Relaxed structures from a DFT study of Si on La's site in LaAlO3 (R-3c)

They can include metastable forms and reference structures, such as a clean host or a free molecule. Learned potentials proposed many of the starting structures, and made any amorphous part.

A periodic cell (Al16La15O48Si, charge -1), relaxed in r2SCAN:
80
Lattice="-5.3688 3.0997 8.7405 -5.3688 -3.0997 -8.7405 0 -6.1993 8.7405" pbc="T T T"
Si -6.076 -2.766 -5.181
Al -5.359 -6.164 -4.384
O -6.677 -2.48 -3.435
O -5.207 -4.733 -3.179
O -4.011 -2.179 -3.193
Al -5.317 -3.124 -2.205
La -5.341 -6.207 -1.105
O -6.658 -3.983 -1.118
O -3.948 -3.754 -1.08
O -5.531 -1.56 -1.113
La -2.638 -1.575 -1.104
La -8.063 -1.547 -1.045
Al -10.72 0.001 0.037
O -5.214 -7.665 0.964
O -9.374 -0.897 0.996
O -1.448 -0.698 0.987
O -6.808 -5.551 1.144
O -4.114 -5.248 1.098
O -7.906 -3.093 1.074
La -5.366 -3.089 1.086
O -2.543 -3.101 1.061
O -4.089 -0.866 1.136
O -6.75 -0.663 1.079
Al -5.319 -6.224 2.168
Al -2.636 -1.582 2.165
Al -8.084 -1.521 2.199
O -3.874 -6.813 3.231
O -6.627 -2.26 3.243
O -6.558 -7.245 3.28
O -5.519 -4.714 3.33
La -8.053 -4.605 3.265
La -2.64 -4.645 3.256
O -9.287 -2.501 3.267
O -3.966 -2.43 3.269
O -1.347 -2.377 3.273
O -7.972 -0.017 3.291
La -5.428 -0.021 3.264
O -2.584 0 3.295
Al -8.066 1.525 4.346
Al -5.373 -3.106 4.374
O -7.836 -6.199 5.435
O -2.547 -6.179 5.432
O -9.449 -4.025 5.447
La -8.106 -1.51 5.405
O -5.208 -1.53 5.431
O -4.057 0.892 5.444
La -5.292 -6.204 5.474
O -4.085 -3.971 5.479
O -1.399 -3.769 5.484
O -6.779 -3.711 5.48
La -2.679 -1.627 5.475
O -6.745 0.684 5.489
Al -2.672 -4.661 6.554
Al -8.037 -4.644 6.551
Al -5.353 -0.009 6.554
O -9.309 -5.573 7.602
O -3.939 -5.575 7.637
O -6.617 -5.294 7.634
O -1.262 -5.333 7.618
O -6.631 -0.918 7.64
O -3.939 -0.673 7.616
O -5.465 1.53 7.647
O -8.205 -3.114 7.665
La -5.399 -3.079 7.664
O -2.816 -3.123 7.671
Al -5.363 -6.195 8.734
Al -8.049 -1.56 8.739
Al -2.692 -1.548 8.744
La -2.666 -4.673 9.772
O -5.196 -4.636 9.809
O -4.12 -2.169 9.819
La -8.106 -4.698 9.882
O -6.802 -2.467 9.85
La -5.354 0.084 9.89
Al -5.354 -3.099 10.915
O -6.578 -4.002 12.038
O -3.89 -3.774 11.964
O -5.472 -1.584 12.039
Al -2.759 -4.578 13.142
La -5.409 -3.074 14.218

A periodic cell (Al40La39O120Si, charge -1), relaxed in r2SCAN:
200
Lattice="-2.6844 -4.6495 13.1107 8.0532 7.7492 8.7405 -13.4219 1.5498 4.3702" pbc="T T T"
O -2.594 0.013 3.284
O -1.198 2.063 3.285
O 1.486 2.498 3.252
Si -0.71 0.348 3.559
Al -13.402 1.546 4.402
Al -8.038 1.538 4.366
Al -2.76 1.62 4.406
O -1.305 0.616 5.294
O -6.75 0.63 5.446
O -9.423 0.869 5.447
O -4.061 0.881 5.449
O 2.849 3.111 5.445
O -7.873 3.085 5.465
La -5.397 3.111 5.482
O -2.476 3.088 5.457
La 0.082 3.092 5.477
O 1.366 0.919 5.565
Al 0.053 -0.025 6.534
Al -10.759 0.018 6.566
Al -5.355 -0.014 6.555
Al -2.66 4.646 6.553
Al 2.712 4.643 6.553
O -6.621 -0.924 7.644
O -1.296 -0.866 7.598
O -9.297 -0.687 7.631
O -10.684 1.538 7.647
O -5.495 1.545 7.633
O -0.191 1.55 7.612
O -3.921 3.723 7.644
O 1.439 3.721 7.638
O -6.601 4.007 7.635
O -1.24 4.02 7.648
O 4.123 3.98 7.624
La 5.409 6.182 7.634
O -3.947 -0.642 7.651
La -8.078 1.534 7.65
La -2.68 1.542 7.7
O -9.277 3.76 7.666
O 2.564 6.179 7.671
Al -2.675 -1.548 8.728
Al -10.747 3.067 8.72
Al -5.353 3.09 8.738
Al 0.016 3.094 8.733
O 6.599 7.042 9.712
O -1.39 -2.449 9.797
O -4.091 -2.187 9.826
La -10.784 0.038 9.752
O -7.876 -0.003 9.823
La -5.364 -0.006 9.834
O -2.509 0.005 9.821
La 0.018 -0.013 9.826
O -4.084 2.174 9.829
O 1.271 2.166 9.818
O -6.76 2.454 9.83
O -1.411 2.465 9.828
La -8.051 4.626 9.819
O -5.191 4.64 9.828
O 0.191 4.639 9.83
La 2.718 4.644 9.828
La -2.672 4.655 9.835
O -1.394 6.822 9.815
O 1.286 7.107 9.831
O -13.249 -0.093 9.944
O -9.426 2.217 9.851
O 3.962 6.885 9.892
Al -8.034 1.542 10.92
Al -2.669 1.541 10.934
Al -5.349 6.191 10.927
Al 0.015 6.188 10.917
Al 5.424 6.171 10.907
O -3.939 -3.755 11.986
O -10.88 -1.561 12.026
O -5.512 -1.568 12.028
La -2.658 -1.573 12.011
La -8.06 -1.545 12.002
O -0.147 -1.55 12.008
O -9.304 0.637 12.017
O -3.923 0.615 12.028
O 1.441 0.631 12.014
O -6.61 0.895 12.005
O -1.239 0.915 12.008
La -10.7 3.083 12.005
O -8.167 3.086 12.031
La -5.361 3.113 12.028
O -2.831 3.088 12.021
La 0.017 3.093 12.015
O 2.545 3.105 12.003
O -6.614 5.288 12.018
O -1.248 5.277 12.009
O 4.097 5.345 12.021
O -3.928 5.548 12.006
O 1.432 5.56 12.017
O -5.494 7.749 11.985
O -0.115 7.741 12.001
La 2.663 7.72 12.003
La -2.678 7.751 12.026
O -12.008 0.907 12.064
Al -10.723 -0.008 13.107
Al -5.357 -0.009 13.113
Al 0.015 -0.012 13.109
Al -8.032 4.644 13.108
Al -2.679 4.647 13.111
Al 2.694 4.651 13.106
La -5.343 -3.126 14.129
O -2.522 -3.023 14.078
O -4.005 8.377 14.09
O -7.881 -3.092 14.186
O -9.463 -0.919 14.203
O -12.133 -0.65 14.218
O -6.787 -0.629 14.199
O -1.421 -0.604 14.201
O -10.556 1.537 14.21
La -8.044 1.548 14.201
La -2.669 1.544 14.201
La 2.705 1.542 14.192
O -5.204 1.553 14.192
O 0.19 1.55 14.186
O -6.78 3.741 14.217
O -1.402 3.727 14.197
O 3.978 3.739 14.184
O -9.461 3.999 14.199
O -4.096 4.014 14.202
O 1.283 4.009 14.201
La 5.395 6.119 14.207
O -7.935 6.19 14.178
O -2.511 6.185 14.198
La -0.014 6.204 14.214
O 2.867 6.189 14.208
O -4.124 -0.921 14.258
La -5.34 6.286 14.261
Al -13.404 -1.557 15.296
Al -8.037 -1.554 15.285
Al -2.638 -1.581 15.279
Al -10.719 3.091 15.29
Al -5.349 3.107 15.289
Al 0.018 3.085 15.289
O -14.684 -2.457 16.343
O -9.288 -2.473 16.387
O -11.983 -2.202 16.388
O -6.595 -2.208 16.361
O -2.852 -0.06 16.424
La -10.739 -0.013 16.39
O -8.194 -0.018 16.392
La -5.356 0.041 16.371
La 0.036 -0.019 16.379
O -1.249 2.148 16.371
O -6.617 2.174 16.384
O -3.929 2.417 16.369
O -9.303 2.45 16.39
O 1.441 2.451 16.376
O -5.483 4.608 16.413
La -2.674 4.647 16.387
O -0.137 4.617 16.4
La 2.691 4.642 16.383
La -8.011 4.661 16.38
O 5.222 4.652 16.37
O -3.906 6.777 16.379
O -6.709 6.923 16.384
Al -8.041 1.538 17.479
Al -2.669 1.531 17.479
Al 2.704 1.545 17.471
Al -5.349 6.227 17.467
Al 0.006 6.188 17.479
La -13.47 -1.623 18.633
O -12.153 0.621 18.571
O -6.777 0.611 18.569
O -1.405 0.644 18.589
O -9.462 0.892 18.565
O -4.093 0.918 18.576
O 1.278 0.91 18.562
O -7.882 3.077 18.577
La -5.348 3.117 18.567
O -2.502 3.092 18.558
La 0.014 3.089 18.565
O 2.856 3.098 18.552
O -4.08 5.267 18.566
O 1.278 5.284 18.575
O -6.763 5.514 18.592
O -1.403 5.564 18.579
Al -10.732 -0.008 19.661
Al -8.034 4.628 19.669
Al 2.701 4.639 19.65
Al -2.666 4.652 19.654
O -10.865 1.552 20.744
O -9.302 3.736 20.748
O -3.93 3.727 20.749
O -1.245 3.994 20.747
La -5.346 6.196 20.745
La -8.034 1.548 20.762
O -5.516 1.542 20.755
La -2.665 1.55 20.754
O 1.442 3.721 20.753
O -6.621 3.999 20.768
Al -5.351 3.091 21.847
Al 0.021 3.098 21.851
O -9.456 2.18 22.933
O -6.768 2.445 22.934
O -5.186 4.637 22.94
La -2.675 4.648 22.937
La -8.028 4.642 22.959

A periodic cell (Al16La15O48Si, atomic moments summing to 0.6 μB), relaxed in r2SCAN with forces of up to 0.21 eV/Å left:
80
Lattice="-5.3688 3.0997 8.7405 -5.3688 -3.0997 -8.7405 0 -6.1993 8.7405" pbc="T T T"
Al -5.37 -3.102 -8.688
Si -5.666 -3.643 -4.721
Al -2.717 -1.587 -4.386
O -6.566 -2.638 -3.684
O -5.08 -4.575 -3.392
O -3.952 -2.239 -3.122
Al -5.298 -3.073 -2.097
O -6.732 -3.954 -1.277
O -5.635 -1.506 -1.219
La -2.634 -1.531 -1.088
La -5.343 -6.249 -1.045
La -8.097 -1.534 -1.048
O -4.058 -3.752 -0.928
Al -5.378 -0.01 -0.014
O -4.081 -1.006 0.944
O -5.25 -7.705 1.015
O -6.662 -5.487 0.954
O -9.368 -0.901 0.978
O -1.429 -0.74 0.998
O -7.874 -3.117 1.087
La -5.383 -3.127 1.139
O -6.712 -0.708 1.135
O -3.983 -5.393 1.152
O -2.453 -3.161 1.25
Al -2.702 -1.484 2.146
Al -5.371 -6.26 2.19
Al -8.087 -1.539 2.204
O -2.959 0.118 3.094
O -6.825 -6.896 3.177
O -5.47 -4.619 3.217
O -9.353 -2.505 3.218
La -5.406 0.029 3.233
La -8.012 -4.674 3.258
La -2.73 -4.719 3.263
O -3.948 -2.372 3.29
O -6.671 -2.249 3.334
O -8.085 -0.023 3.292
O -4.026 -6.844 3.372
O -1.218 -1.857 3.449
Al -10.666 -3.212 4.364
Al -5.36 -3.131 4.368
La -5.341 -6.231 5.417
O -9.399 -4.074 5.37
O -4.023 -3.996 5.388
La -7.928 -1.539 5.432
O -6.641 0.693 5.373
O -2.5 -6.204 5.466
O -6.711 -3.866 5.481
O -1.336 -3.702 5.483
O -5.284 -1.612 5.531
La -2.838 -1.62 5.538
O -3.919 0.74 5.522
O -7.82 -6.345 5.562
Al -2.681 -4.661 6.547
Al -8.037 -4.677 6.563
Al -5.36 -0.005 6.569
O -8.219 -3.041 7.548
O -9.381 -5.495 7.606
O -4.028 -5.534 7.575
O -2.862 -3.093 7.617
O -6.744 -0.792 7.608
O -5.462 1.575 7.591
O -1.322 -5.307 7.67
La -5.394 -3.153 7.687
O -4.054 -0.703 7.748
O -6.716 -5.261 7.781
Al -2.68 -1.558 8.737
Al -8.037 -1.564 8.756
O -6.678 -2.494 9.687
La -2.618 -4.661 9.821
La -5.343 0.035 9.832
La -8.129 -4.713 9.897
O -5.138 -4.699 9.886
O -3.994 -2.255 9.926
Al -5.376 -3.102 10.921
O -6.747 -3.94 11.928
O -5.634 -1.468 11.925
O -4.106 -3.693 12.198
Al -2.701 -4.654 13.026
La -5.381 -3.155 14.24

A periodic cell (Al16La15O48Si, atomic moments summing to 0.6 μB), relaxed in r2SCAN with forces of up to 0.21 eV/Å left:
80
Lattice="-5.3688 3.0997 8.7405 -5.3688 -3.0997 -8.7405 0 -6.1993 8.7405" pbc="T T T"
Si -5.599 -2.644 -6.327
Al -5.367 -6.176 -4.379
O -5.302 -4.714 -3.228
O -4.03 -2.201 -3.198
O -6.824 -2.373 -3.125
Al -5.361 -3.136 -2.243
La -5.341 -6.172 -1.159
O -3.943 -3.881 -1.16
La -2.713 -1.607 -1.153
O -6.629 -4.043 -1.062
La -8.008 -1.612 -1.11
O -5.413 -1.645 -1.004
Al -5.365 -0.025 -0.028
O -2.519 -2.953 0.932
O -8.005 -3.043 1.001
O -5.175 -7.777 1.09
O -4.106 -5.223 1.121
La -5.386 -3.071 1.064
O -4.025 -0.765 1.137
O -6.754 -0.673 1.09
O -6.789 -5.544 1.186
O -9.479 -0.737 1.189
O -1.284 -0.454 1.408
Al -5.31 -6.141 2.18
Al -8.089 -1.539 2.212
Al -2.699 -1.584 2.259
O -6.522 -7.531 3.106
O -3.897 -6.907 3.186
O -4.025 -2.6 3.156
O -1.368 -2.466 3.244
O -6.652 -2.365 3.192
La -2.651 -4.674 3.304
La -8.076 -4.624 3.281
O -9.319 -2.511 3.264
La -5.385 -0.049 3.301
O -5.556 -4.834 3.436
O -7.963 -0.075 3.359
O -2.92 -0.197 3.495
Al -8.069 1.502 4.347
Al -5.379 -3.139 4.363
Al -2.674 1.44 4.374
O -7.848 -6.152 5.237
O -5.226 -1.493 5.332
O -2.577 -6.17 5.385
La -8.116 -1.518 5.393
La -5.34 -6.294 5.46
O -9.434 -3.946 5.513
O -4.08 -3.936 5.494
O -1.372 -3.81 5.516
O -6.774 -3.676 5.524
La -2.627 -1.585 5.463
O -6.755 0.744 5.543
O -4.112 0.995 5.544
Al -8.025 -4.678 6.526
Al -2.678 -4.681 6.546
Al -5.363 -0.028 6.556
O -9.317 -5.654 7.542
O -6.64 -5.449 7.545
O -3.969 -5.585 7.599
La -5.386 -3.099 7.577
O -6.642 -0.999 7.578
O -3.946 -0.77 7.562
O -1.281 -5.437 7.666
O -2.775 -3.185 7.72
O -8.164 -3.233 7.792
O -5.516 1.417 7.836
Al -5.299 3.045 8.615
Al -8.037 -1.557 8.729
Al -2.69 -1.566 8.735
O -5.325 -4.586 9.704
La -2.821 -4.612 9.751
O -4.094 -2.206 9.832
La -7.953 -4.675 9.857
O -6.784 -2.329 9.92
La -5.361 -0.01 9.898
Al -5.357 -3.107 10.915
O -3.883 -3.897 11.898
O -6.597 -4.025 12.001
O -5.402 -1.646 12.105
La -5.379 -3.105 14.148

A periodic cell (Al16La15O48Si, charge +1), relaxed in HSE06:
80
Lattice="-5.3688 3.0997 8.7405 -5.3688 -3.0997 -8.7405 0 -6.1993 8.7405" pbc="T T T"
Si -4.732 -4.203 -5.466
Al -2.782 -1.541 -4.34
O -5.071 -4.36 -3.748
O -6.823 -2.298 -3.165
O -4.078 -1.965 -3.098
Al -5.343 -3.021 -2.257
O -6.585 -4.108 -1.252
O -3.938 -3.86 -1.215
La -8.022 -1.55 -1.16
La -2.694 -1.528 -1.097
La -5.386 -6.226 -1.032
O -5.528 -1.646 -0.928
Al -5.381 -0.002 0.005
Al -0.079 0.018 0.065
O -7.931 -2.986 0.933
O -1.624 -0.548 0.906
O -5.334 -7.637 0.971
O -2.547 -3.055 1.048
O -6.771 -5.399 1.127
O -4.096 -5.279 1.081
La -5.309 -3.136 1.065
O -6.941 -0.486 1.129
O -4.219 -0.885 1.209
O -9.785 -0.891 1.553
Al -7.922 -1.613 2.128
Al -2.643 -1.461 2.148
Al -5.387 -6.235 2.206
O -0.888 -1.956 3.056
O -3.94 -6.835 3.23
O -6.552 -2.194 3.174
O -6.737 -6.931 3.274
La -7.986 -4.765 3.273
La -2.743 -4.699 3.278
O -5.434 -4.634 3.305
O -9.247 -2.59 3.277
O -3.769 -2.484 3.333
La -5.298 0.025 3.271
O -2.845 -0.008 3.321
O -8.595 -0.213 3.49
Al -8.014 -7.753 4.344
Al -5.328 -3.093 4.367
O -2.489 -6.086 5.338
La -5.4 -6.208 5.422
O -8.046 -6.133 5.422
O -6.83 -3.726 5.42
O -1.475 -3.525 5.419
O -5.267 -1.515 5.389
La -2.695 -1.449 5.431
O -6.817 0.677 5.502
O -4.115 0.904 5.47
O -4.141 -3.963 5.552
O -9.555 -3.923 5.619
La -7.944 -1.583 5.573
Al -2.676 -4.64 6.544
Al -5.355 -0.019 6.55
Al -8.058 -4.669 6.59
O -6.582 -5.38 7.534
O -1.179 -5.333 7.475
O -3.911 -5.627 7.644
La -5.324 -3.182 7.644
O -6.606 -0.962 7.646
O -3.929 -0.75 7.568
O -8.129 -3.175 7.726
O -9.258 -5.652 7.803
O -2.789 -3.19 7.755
O -5.428 1.477 7.764
Al -8.047 -1.573 8.742
Al -2.665 -1.556 8.702
O -5.232 -4.592 9.737
La -5.4 -0.113 9.721
La -8.141 -4.593 9.865
La -2.667 -4.628 9.873
O -6.794 -2.397 9.902
O -4.096 -2.147 9.872
Al -5.397 -3.133 10.923
O -6.707 -4.181 11.956
O -4.011 -3.812 11.987
O -5.566 -1.625 12.117
Al -5.378 -0.147 13.161
La -5.367 -3.175 14.229

A periodic cell (Al16La15O48Si, net moment 1 μB), relaxed in HSE06:
80
Lattice="-5.3688 3.0997 8.7405 -5.3688 -3.0997 -8.7405 0 -6.1993 8.7405" pbc="T T T"
Si -4.855 -3.998 -5.463
Al -2.769 -1.561 -4.355
O -5.108 -4.437 -3.639
O -6.831 -2.301 -3.149
O -4.071 -1.998 -3.11
Al -5.346 -3.049 -2.258
O -6.593 -4.107 -1.223
O -3.931 -3.86 -1.204
La -5.378 -6.224 -1.053
La -8.031 -1.556 -1.139
La -2.686 -1.543 -1.098
O -5.521 -1.652 -0.934
Al -5.375 -0.007 0.003
Al -0.054 0.006 0.066
O -1.6 -0.571 0.917
O -5.329 -7.63 0.955
O -2.557 -3.058 1.035
O -7.931 -3.002 0.955
O -6.778 -5.407 1.136
O -4.103 -5.274 1.082
La -5.322 -3.13 1.074
O -6.917 -0.504 1.12
O -4.207 -0.882 1.212
O -9.703 -0.894 1.442
Al -7.975 -1.586 2.148
Al -5.386 -6.235 2.205
Al -2.633 -1.482 2.163
O -0.974 -2.058 3.078
O -3.925 -6.828 3.222
O -6.568 -2.224 3.169
O -6.746 -6.914 3.275
La -8.004 -4.737 3.273
La -2.724 -4.692 3.277
O -5.436 -4.645 3.317
O -9.307 -2.48 3.276
O -3.795 -2.493 3.33
La -5.317 0.011 3.27
O -2.858 -0.017 3.327
O -8.462 -0.186 3.468
Al -8.014 -7.754 4.345
Al -5.335 -3.098 4.368
O -2.497 -6.094 5.337
La -5.395 -6.231 5.412
O -8.035 -6.132 5.415
O -6.831 -3.717 5.424
O -1.473 -3.556 5.425
O -5.261 -1.51 5.379
La -2.679 -1.453 5.424
La -7.98 -1.569 5.538
O -6.808 0.686 5.515
O -4.116 0.911 5.466
O -4.146 -3.967 5.561
O -9.54 -3.929 5.596
Al -2.675 -4.648 6.547
Al -8.054 -4.669 6.583
Al -5.355 -0.019 6.55
O -6.573 -5.383 7.526
O -1.178 -5.343 7.48
O -3.903 -5.64 7.645
La -5.329 -3.174 7.645
O -6.6 -0.972 7.647
O -3.92 -0.75 7.559
O -8.132 -3.182 7.734
O -9.255 -5.643 7.776
O -2.791 -3.199 7.762
O -5.431 1.472 7.752
Al -8.046 -1.572 8.741
Al -2.668 -1.56 8.709
O -5.227 -4.59 9.729
La -5.391 -0.075 9.756
La -8.147 -4.61 9.875
La -2.649 -4.643 9.883
O -6.801 -2.399 9.913
O -4.104 -2.142 9.865
Al -5.39 -3.129 10.922
O -6.683 -4.16 11.963
O -4 -3.816 11.975
O -5.532 -1.624 12.121
Al -5.375 -0.088 13.142
La -5.364 -3.159 14.221

A periodic cell (Al16La15O48Si, charge -1), relaxed in HSE06:
80
Lattice="-5.3688 3.0997 8.7405 -5.3688 -3.0997 -8.7405 0 -6.1993 8.7405" pbc="T T T"
Si -5.157 -3.828 -5.702
Al -8.007 -1.575 -4.396
Al -2.714 -1.578 -4.379
O -4.013 -2.304 -3.251
O -5.452 -4.761 -3.124
O -6.839 -2.355 -3.135
Al -5.358 -3.107 -2.23
La -5.36 -6.194 -1.065
O -3.919 -3.832 -1.139
La -8.042 -1.567 -1.144
O -5.313 -1.523 -1.125
La -2.722 -1.53 -1.134
O -6.611 -3.838 -0.929
Al -5.381 -0.009 -0.005
O -6.941 -0.757 0.887
O -1.585 -0.672 0.865
O -5.454 -7.672 0.987
O -4.126 -5.39 0.991
La -5.346 -3.134 1.075
O -2.668 -3.118 1.143
O -6.824 -5.425 1.196
O -8.207 -3.12 1.163
O -4.236 -0.908 1.215
O -9.706 -0.874 1.403
Al -5.375 -6.253 2.2
Al -7.995 -1.549 2.195
Al -2.682 -1.498 2.159
O -6.556 -2.296 3.122
O -1.015 -2.076 3.058
O -3.879 -6.868 3.179
O -7.844 0.031 3.236
O -2.796 0.034 3.232
La -8.01 -4.695 3.29
La -2.725 -4.697 3.265
O -5.285 -4.629 3.256
La -5.34 0.017 3.291
O -6.694 -6.846 3.385
O -3.8 -2.393 3.442
O -9.323 -2.151 3.482
Al -10.727 -3.127 4.421
Al -5.353 -3.112 4.373
O -1.518 -3.831 5.213
O -6.866 -3.822 5.307
La -5.361 -6.319 5.398
La -2.633 -1.511 5.446
O -4.125 0.806 5.367
O -8.116 -6.228 5.505
O -2.763 -6.208 5.485
O -5.425 -1.558 5.451
La -8.047 -1.483 5.51
O -9.534 -3.984 5.575
O -4.184 -3.954 5.609
O -6.774 0.756 5.578
Al -2.681 -4.648 6.54
Al -8.039 -4.668 6.561
Al -5.353 -0.008 6.55
O -1.162 -5.367 7.433
O -6.536 -5.358 7.492
O -3.911 -0.754 7.531
La -5.363 -3.166 7.616
O -8.013 -3.102 7.626
O -2.564 -3.074 7.59
O -6.603 -0.836 7.735
O -5.288 1.534 7.69
O -3.856 -5.436 7.844
O -9.219 -5.519 7.854
Al -8.05 -1.568 8.749
Al -2.681 -1.558 8.735
Al -0.048 -6.18 8.756
O -4.148 -2.363 9.659
La -5.381 -0.108 9.747
La -8.095 -4.663 9.891
O -5.468 -4.707 9.886
La -2.626 -4.655 9.897
O -6.82 -2.394 9.925
Al -5.371 -3.108 10.92
O -3.943 -3.793 11.935
O -5.268 -1.453 11.933
O -6.592 -3.833 12.171
La -5.357 -3.145 14.196

A periodic cell (Al16La15O48Si, charge +1), relaxed in DD-RSH-CAM with forces of up to 0.13 eV/Å left:
80
Lattice="-5.3688 3.0997 8.7405 -5.3688 -3.0997 -8.7405 0 -6.1993 8.7405" pbc="T T T"
Si -4.722 -4.222 -5.465
Al -2.785 -1.537 -4.336
O -5.065 -4.364 -3.758
O -6.822 -2.289 -3.161
O -4.077 -1.968 -3.1
Al -5.342 -3.015 -2.26
O -6.586 -4.098 -1.255
O -3.935 -3.859 -1.216
La -8.021 -1.548 -1.159
La -2.695 -1.523 -1.099
La -5.387 -6.224 -1.035
O -5.521 -1.639 -0.932
Al -5.382 0 0.004
Al -0.086 0.02 0.068
O -7.934 -2.987 0.934
O -1.623 -0.551 0.906
O -5.344 -7.632 0.968
O -2.552 -3.052 1.043
O -6.772 -5.397 1.125
O -4.092 -5.282 1.078
La -5.306 -3.137 1.062
O -6.941 -0.5 1.132
O -4.214 -0.876 1.204
O -9.785 -0.898 1.566
Al -7.917 -1.623 2.129
Al -2.644 -1.456 2.143
Al -5.388 -6.236 2.207
O -0.874 -1.963 3.055
O -3.943 -6.836 3.232
O -6.552 -2.201 3.17
O -6.746 -6.915 3.275
La -7.985 -4.765 3.273
La -2.741 -4.697 3.278
O -5.427 -4.635 3.31
O -9.246 -2.592 3.278
O -3.769 -2.474 3.329
La -5.297 0.027 3.269
O -2.843 -0.005 3.318
O -8.594 -0.228 3.489
Al -8.013 -7.753 4.344
Al -5.328 -3.093 4.367
O -2.502 -6.084 5.343
La -5.402 -6.203 5.427
O -8.049 -6.133 5.425
O -6.824 -3.731 5.423
O -1.463 -3.533 5.414
O -5.269 -1.514 5.386
La -2.69 -1.45 5.428
O -6.818 0.68 5.507
O -4.115 0.898 5.472
O -4.136 -3.952 5.551
O -9.553 -3.922 5.618
La -7.945 -1.582 5.576
Al -2.678 -4.638 6.545
Al -8.058 -4.669 6.591
Al -5.354 -0.022 6.551
O -6.59 -5.383 7.539
O -1.188 -5.335 7.479
O -3.919 -5.613 7.644
La -5.322 -3.183 7.646
O -6.605 -0.963 7.647
O -3.928 -0.752 7.566
O -8.124 -3.177 7.728
O -2.782 -3.184 7.75
O -9.266 -5.648 7.809
O -5.427 1.475 7.766
Al -8.044 -1.576 8.741
Al -2.666 -1.556 8.701
O -5.245 -4.592 9.738
La -5.402 -0.112 9.721
La -8.143 -4.596 9.867
La -2.673 -4.627 9.869
O -6.794 -2.395 9.906
O -4.095 -2.154 9.868
Al -5.397 -3.133 10.923
O -6.714 -4.177 11.961
O -4.012 -3.816 11.983
O -5.558 -1.629 12.12
Al -5.372 -0.155 13.159
La -5.371 -3.179 14.232

A periodic cell (Al16La15O48Si, net moment 1 μB), relaxed in DD-RSH-CAM with forces of up to 0.17 eV/Å left:
80
Lattice="-5.3688 3.0997 8.7405 -5.3688 -3.0997 -8.7405 0 -6.1993 8.7405" pbc="T T T"
Si -4.844 -4.019 -5.463
Al -2.775 -1.561 -4.353
O -5.106 -4.44 -3.645
O -6.832 -2.296 -3.148
O -4.069 -2.002 -3.111
Al -5.344 -3.045 -2.263
O -6.594 -4.098 -1.226
O -3.929 -3.86 -1.205
La -5.377 -6.221 -1.053
La -8.027 -1.55 -1.139
La -2.687 -1.534 -1.1
O -5.512 -1.649 -0.936
Al -5.375 -0.006 0.002
Al -0.059 0.007 0.071
O -1.598 -0.575 0.916
O -5.337 -7.626 0.954
O -2.563 -3.055 1.032
O -7.938 -3.004 0.957
O -6.779 -5.403 1.134
O -4.099 -5.278 1.08
La -5.321 -3.134 1.071
O -6.915 -0.516 1.122
O -4.205 -0.877 1.208
O -9.703 -0.901 1.448
Al -7.971 -1.59 2.147
Al -5.387 -6.234 2.206
Al -2.63 -1.476 2.161
O -0.965 -2.062 3.077
O -3.926 -6.826 3.221
O -6.57 -2.23 3.167
O -6.754 -6.901 3.275
La -8.001 -4.736 3.274
La -2.723 -4.688 3.279
O -5.429 -4.644 3.318
O -9.311 -2.475 3.276
O -3.797 -2.485 3.325
La -5.314 0.016 3.269
O -2.857 -0.014 3.328
O -8.458 -0.194 3.468
Al -8.013 -7.752 4.344
Al -5.333 -3.099 4.369
O -2.509 -6.092 5.34
La -5.395 -6.235 5.413
O -8.043 -6.13 5.417
O -6.825 -3.722 5.428
O -1.464 -3.563 5.423
O -5.268 -1.508 5.375
La -2.678 -1.459 5.422
La -7.986 -1.57 5.537
O -6.809 0.688 5.518
O -4.115 0.907 5.468
O -4.141 -3.959 5.56
O -9.536 -3.928 5.594
Al -2.677 -4.647 6.548
Al -5.354 -0.02 6.55
Al -8.052 -4.669 6.585
O -6.578 -5.387 7.53
O -1.184 -5.345 7.483
O -3.912 -5.626 7.645
La -5.323 -3.171 7.646
O -6.601 -0.97 7.646
O -3.919 -0.75 7.558
O -8.125 -3.183 7.735
O -9.263 -5.639 7.778
O -2.78 -3.197 7.76
O -5.427 1.47 7.754
Al -8.045 -1.573 8.742
Al -2.668 -1.561 8.707
O -5.241 -4.591 9.73
La -5.395 -0.078 9.756
La -8.15 -4.618 9.878
La -2.652 -4.65 9.882
O -6.802 -2.397 9.916
O -4.101 -2.15 9.862
Al -5.39 -3.13 10.921
O -6.689 -4.154 11.967
O -4.003 -3.818 11.974
O -5.521 -1.626 12.123
Al -5.373 -0.094 13.143
La -5.371 -3.164 14.225
